First-principles data

Zr₂TiSnS₂Se₆ (Cm, #8), superlattice with a 2 + 2 repeat by HISS => calculated VBM–CBM gap 0.71 eV
TaNbRu2Co2Pt2 (Pmmm), 1 + 1 superlattice by r2SCAN => heat of formation -0.38 eV per atom
D019 MoIr₃ by r2SCAN => lattice constant a 5.512 Å, c-axis length 4.396 Å, crystallographic density Dx 19.31 g/cm^3, mean distance to the closest neighbouring atom 2.713 Å, mean Mo–neighbor distance (12 nearest neighbors) 2.736 Å; vs expt.: a = 5.487, c = 4.385 Å (polycrystal, X-ray powder diffraction)
ZnSnO₃, sheet, bilayer, parallel stacking, O over Zn by LDA (remark: doubtful) => vacuum work function 5.35 eV
Nb2Cd3Ir3 (R-3m), 1 + 1 superlattice by PBEsol => V/N 16.3 Å^3/atom
B₂AsP (P4̄m2, #115), superlattice with a 1 + 1 repeat by LDA => directional harmonic mean hole mass ⟨1/mh*⟩⁻¹ 0.254 m0, median photon energy hν for optical transitions 5.785 eV
Ba₂ZrTiO₆ (P4mm, #99), superlattice with a 1 + 1 repeat by r2SCAN (remark: doubtful: two programs disagree under PBEsol) => calculated VBM–CBM gap 2.85 eV; vs expt.: Ba2ZrTiO6 (alloy, Pm-3m): band gap = 3.3 eV (diffuse reflectance)
AuO (C2/m, #12) by r2SCAN => median photon energy hν for optical transitions 2.080 eV
Hf₂AgN (P6₃/mmc, #194) by r²SCAN+SOC => V/N 16.0 Å^3/atom
W₂HfVS₈ (Pmm2, #25), superlattice with a 1 + 1 repeat by r²SCAN+rVV10 (remark: doubtful: it includes the strain energy of another functional's geometry) => heat of formation -1.07 eV per atom
Ag₂AlFeCl₆I₂ (P1, #1), superlattice with a 2 + 2 repeat by HSE06 => heat of formation -1.03 eV per atom
rock-salt ZrC (Fm3̄m, #225) by PBEsol => isotropic Poisson ratio (VRH) 0.211, polycrystalline longitudinal sound velocity 8.299 km s⁻¹, polycrystalline transverse sound velocity 5.025 km s⁻¹, ΘD (elastic) 708.3 K; vs expt.: Poisson's ratio = 0.196 (cubic, 293 K, polycrystal average from single-crystal data), longitudinal speed of sound = 8.24 km/s (298 K), Debye temperature = 699 K (experimental value quoted from Chang)
A15 Nb3Si (Pm-3n) by LDA (remark: doubtful: it includes the strain energy of another functional's geometry) => heat of formation -0.40 eV per atom
BeCu₂SiSe₄ (Amm2, #38) by r2SCAN => electronic density of states near the Fermi level (within about 0.4 eV) 0.158 states/eV per atom
ZrTaV₄ (F4̄3m, #216), superlattice with a 1 + 1 repeat by vdW-DF3-opt1 => V/N 15.3 Å^3/atom
SnAt₂, sheet, bilayer, parallel stacking, At over Sn by r²SCAN+rVV10 => interlayer binding energy of the bilayer 0.212 J m⁻²
Y₃PdZn₂ (P4/mmm, #123) by PBEsol => electronic density of states near the Fermi level (within about 0.4 eV) 0.687 states/eV per atom
ordered Sn₀.₅Ge₀.₅Te, sheet, bilayer, 180° twist, Sn on top of Ge by r²SCAN+rVV10 => electronic density of states near the Fermi level (within about 0.2 eV) 0.200 states/eV per atom, interlayer binding energy of the bilayer 0.346 J m⁻²
Ti₂PSe₂, sheet, bilayer, parallel stacking, Se over P by r²SCAN+D3(BJ) => electronic density of states near the Fermi level (within about 0.2 eV) 0.389 states/eV per atom, interlayer binding energy of the bilayer 0.489 J m⁻²
BaSrCoGe (Pm, #6), superlattice with a 1 + 1 repeat by PBEsol => heat of formation -0.25 eV per atom
Cu2ScAlO4 (R-3m), 2 + 2 superlattice by LDA => heat of formation -2.45 eV per atom
GdYIn₂Al₄ (P4/mmm, #123), superlattice with a 1 + 1 repeat by PBEsol => stiffness matrix element C13 34.50 GPa, stiffness matrix element C33 142.8 GPa, stiffness matrix element C44 57.46 GPa, highest spin moment of any atom 7.015 Bohr magnetons, isotropic Poisson ratio (VRH) 0.193, polycrystalline longitudinal sound velocity 4.989 km s⁻¹
KBaSb (P6₃/mmc, #194) by PBEsol (remark: doubtful: the gap is so narrow that the bands may be inverted) => average electron effective mass 0.27 m0
Sr₂Sb₂O₄BrCl (Pm, #6), superlattice with a 1 + 1 repeat by r2SCAN => V/N 22.0 Å^3/atom